{"compound": "Ag3PS4", "space_group": "Pmn21", "method": "SevenNet-l3i5+D3(BJ) (machine-learned potential)", "volume [A^3/atom]": 21.1, "experimental value": "volume = 21.32 Å³/atom (diffraction)"}